Calculated properties

The (110) surface of ZrTiN2 (P4/mmm) (6.7 Å film) was studied in PBEsol, where its work function equals 2.4 eV.

Within PBEsol, Ti substituting for Nb in NbV2MoO6 (R3) (1 in 4) (remark: doubtful) is found to have a substitution energy of -1.8 eV.

marcasite-type RuSb2 was studied in LDA, where its calculated band gap equals 0.0 eV. Experiment gives it a band gap of 0.3 eV (powder, 300 K, thermal activation of conductivity).

A neutral C vacancy (next to 4 Mo and 2 W) in WMoC2 (Pmm2) (32-atom cell, from the pure elements) was studied in r2SCAN (remark: doubtful: it includes the strain energy of another functional's geometry), where its defect formation energy equals 2.5 eV.